trigonal Mg₃SeTe₂ (P3m1, #156)
functional: GGA-PBEsol
remark: without LO-TO splitting
maximum zone-center phonon frequency (no LO-TO splitting): 301 cm^-1

FeCr3S8 (R-3)
functional: GGA-PBEsol
mean density of states in a window of roughly ±0.4 eV centred on EF: 0.372 states/eV per atom
degree of spin polarisation around EF: -85.45 %
maximum atom-resolved spin moment: 2.176 μ_B

hexagonal Ru₅Pt (P6̄m2, #187)
functional: GGA-PBEsol
average volume per atom: 14 A^3/atom

monoclinic ordered Ge₀.₂₅Si₀.₇₅O₂ (C2, #5)
functional: rigid-ion Morse (force field)
average volume per atom: 14 A^3/atom

trigonal ordered Sc₀.₂₅Ga₀.₂₅Al₀.₅N (P3m1, #156)
functional: GGA-PBE
calculated bandgap: 2.8 eV

trigonal PdPtSbBi (P3m1, #156)
functional: PET-MAD-S 1.6 (machine-learned potential)
ΔHf: -0.4 eV per atom

CdCl2-type NiCl₂ (R3̄m, #166)
functional: PBE+D3(BJ)
average volume per atom: 20 A^3/atom
experimental value: volume 20.31 Å³/atom (diffraction)

orthorhombic Si₂N₂O (Imm2, #44)
functional: GGA-PBEsol
CBM effective mass: 0.50 m0

SbAsP2 (P1), +6.75% shear strain between [010] and [100]
functional: LDA
remark: without LO-TO splitting
maximum zone-center phonon frequency (no LO-TO splitting): 327 cm^-1

orthorhombic ordered Ga₀.₂Al₀.₈P₀.₆As₀.₄ (Imm2, #44), +1% biaxial strain in the (001) plane
functional: GGA-PBE
CBM effective mass: 0.36 m0

ScMnCo (Amm2)
functional: MACE-MPA-0 (machine-learned potential)
bulk modulus: 135 GPa

monoclinic CdSnO₃ (C2/m, #12)
functional: HSE06@PBE
calculated bandgap: 1.9 eV
experimental value: CdSnO3 (perovskite): band gap 3.0 eV